Calculated properties

Sr2SnO4 [P42/ncm] / rigid-ion Morse (force field) (remark: doubtful) / V/N 15 Å³/atom
tetragonal Ti<sub>3</sub>MoRu<sub>3</sub>Co [P4mm] / r²SCAN / magnetic moment 0.3 μ_B/atom
monoclinic Pb<sub>7</sub>SnS<sub>6</sub>Se<sub>2</sub> [C2/m], -0.5% biaxial strain in the (100) plane / HSE / unit-cell parameter a 14.14 angstrom / b 4.218 angstrom / cell length c 14.62 angstrom / density ρ 7.420 g/cm³ / average distance from each atom to its closest neighbor 2.962 angstrom / shortest Se nearest-neighbour distance 3.036 angstrom
HfSn<sub>2</sub>S<sub>6</sub>, nanosheet, +1.2% biaxial strain in its plane / GGA-PBEsol / conduction-band effective mass 0.61 m_e
orthorhombic Pd<sub>4</sub>Ag<sub>5</sub> [Immm], +3% biaxial strain in the (100) plane / r²SCAN / unit-cell parameter a 2.786 angstrom / b 8.792 angstrom / cell length c 12.26 angstrom / density ρ 10.67 g/cm³ / average distance from each atom to its closest neighbor 2.786 angstrom / shortest Ag nearest-neighbour distance 2.786 angstrom
BaMg3Ge8O20 [Pm] / GGA-PBEsol / median of the optical transition energies 9.705 eV
tetragonal V<sub>5</sub>WRu<sub>4</sub> [P4/mmm] / GGA-PBEsol / density of states N(E) averaged over approximately E<sub>F</sub> ± 0.2 eV 1.201 states/eV per atom / modulus of rigidity (Hill average) 107.5 GPa / Young's modulus (Voigt–Reuss–Hill average) 285.0 GPa / elastic stiffness coefficient c<sub>11</sub> 415.1 GPa / elastic stiffness coefficient c<sub>12</sub> 201.5 GPa / elastic stiffness coefficient c<sub>13</sub> 201.6 GPa
tetragonal CaCrO<sub>2</sub> [P4/mmm] / SCAN (remark: not the ground state; doubtful: it includes the strain energy of another functional's geometry) / E<sub>f</sub> -2.6 eV/atom
CaSmPd2As2 [P-3m1] / PET-OMat-S (machine-learned potential) / V/N 22 Å³/atom
monoclinic Bi<sub>2</sub>YS<sub>4</sub>I [C2/m] / r²SCAN (remark: doubtful: it relaxed to a cell whose proportions differ from the given one's by over 8%) / conduction-band effective mass 0.31 m_e
tetragonal Na<sub>5</sub>Co<sub>2</sub>S<sub>4</sub>Br [I4mm] / HSE / calculated minimum vertical band gap 3.650 eV / largest atomic spin magnetic moment 2.410 μB
hexagonal TiNi<sub>3</sub> [P6<sub>3</sub>/mmc] / r²SCAN / density ρ 8.133 g/cm³ / average distance from each atom to its closest neighbor 2.472 angstrom / unit-cell parameter a 5.058 angstrom / cell length c 4.127 angstrom / mean distance between the titanium site and the 12 closest atoms 2.542 angstrom
rhombohedral potassium tribromide [R-3m] / HSE / calculated minimum vertical band gap 3.571 eV / elastic stiffness coefficient c<sub>11</sub> 8.45 GPa / elastic stiffness coefficient c<sub>12</sub> 5.94 GPa / elastic stiffness coefficient c<sub>13</sub> 7.82 GPa / elastic stiffness coefficient c<sub>33</sub> 20.50 GPa / elastic stiffness coefficient c<sub>44</sub> 0.53 GPa
rhombohedral RhNi<sub>3</sub>Cu<sub>3</sub>Al [R3m] / r²SCAN / density ρ 8.867 g/cm³ / average distance from each atom to its closest neighbor 2.415 angstrom / unit-cell parameter a 4.037 angstrom / cell length c 19.77 angstrom / mean distance between the rhodium site and the 14 closest atoms 2.641 angstrom
hexagonal La<sub>3</sub>CuTiS<sub>7</sub> [P6<sub>3</sub>] / vdW-DF3-opt2 / calculated minimum vertical band gap 1.699 eV
HfZrAg8 [C2/m] / r²SCAN / Debye temperature from elastic wave velocities 219.4 K
tetragonal LaNb<sub>2</sub>Si<sub>2</sub>C [P4/mmm] / vdW-DF-cx / calculated bandgap 0.0 eV
triclinic C<sub>18</sub>H<sub>10</sub>Cl<sub>2</sub>O<sub>2</sub>S<sub>2</sub> [P-1] / HSE06+D3 / unit-cell parameter a 3.957 angstrom / b 8.833 angstrom / cell length c 11.28 angstrom / density ρ 1.669 g/cm³ / average distance from each atom to its closest neighbor 1.264 angstrom / shortest O nearest-neighbour distance 1.224 angstrom; vs experimental value: a = 3.861, b = 8.825, c = 11.232 Å (single crystal, 130 K, single-crystal X-ray diffraction, on the paper's own axes)
NaAs3O4Br2 [Amm2], on the lattice of NaSb3O4Br2 / DFT-LDA / calculated bandgap 0.8 eV
BaCa3S4 [Cmmm] / BLYP / E<sub>f</sub> -2.4 eV/atom
trigonal KNiRhCl<sub>6</sub> [P-31m] / r²SCAN / magnetic moment 0.2 μ_B/atom
monoclinic Ba<sub>2</sub>Pd<sub>2</sub>SeS<sub>3</sub> [C2] / HSE / energy per atom referenced to the Pm atomic arrangement -1.852 meV/atom
RbPdF6 [R-3m] / optPBE-vdW / E<sub>f</sub> -1.8 eV/atom
monoclinic Ni<sub>2</sub>Ru [P2/m] / r²SCAN (remark: doubtful: it includes the strain energy of another functional's geometry) / E<sub>f</sub> 0.1 eV/atom
monoclinic AuCuZn<sub>4</sub> [C2/m] / r²SCAN / density ρ 10.30 g/cm³ / average distance from each atom to its closest neighbor 2.624 angstrom / unit-cell parameter a 8.816 angstrom / b 3.519 angstrom / cell length c 5.729 angstrom / β (conventional cell) 108.7 degrees
rhombohedral Ga<sub>4</sub>Al<sub>3</sub>As<sub>3</sub>Sb<sub>4</sub> [R3m] / MACE-MPA-0 (machine-learned potential) / modulus of rigidity (Hill average) 26.79 GPa / Young's modulus (Voigt–Reuss–Hill average) 68.88 GPa / elastic stiffness coefficient c<sub>11</sub> 94.79 GPa / elastic stiffness coefficient c<sub>12</sub> 34.88 GPa / elastic stiffness coefficient c<sub>13</sub> 29.05 GPa / elastic stiffness coefficient c<sub>33</sub> 106.7 GPa
tetragonal HfZr<sub>2</sub>Pt<sub>4</sub>Sb<sub>4</sub> [I-42m] / GGA-PBEsol / E<sub>f</sub> -0.9 eV/atom
tetragonal Fe<sub>4</sub>CoMn<sub>4</sub> [I4/mmm] / GGA-PBEsol / density of states N(E) averaged over approximately E<sub>F</sub> ± 0.2 eV 1.699 states/eV per atom
SrIn2O4 [C2/m], on the lattice of SrBi2O4 / r2SCAN+D3(BJ) / average distance from each atom to its closest neighbor 2.169 angstrom / mean distance between the indium site and the 4 closest atoms 2.212 angstrom
monoclinic Cd<sub>2</sub>HgZnS<sub>4</sub> [Pm], -3% biaxial strain in the (001) plane / GGA-PBEsol / calculated bandgap 0.7 eV
trigonal MoSn<sub>4</sub>S<sub>8</sub>Se<sub>2</sub> [P3m1] / PBEsol+DMFT / maximum PM-phase persistent d-shell moment 0.587 μB / largest instantaneous d-shell moment m<sub>inst</sub> 1.970 μB / quasiparticle mass enhancement factor m*/m<sub>b</sub> 1.494
rhombohedral Ag<sub>2</sub>IrBr<sub>6</sub> [R-3] / HSE06+D3(BJ) / V/N 25 Å³/atom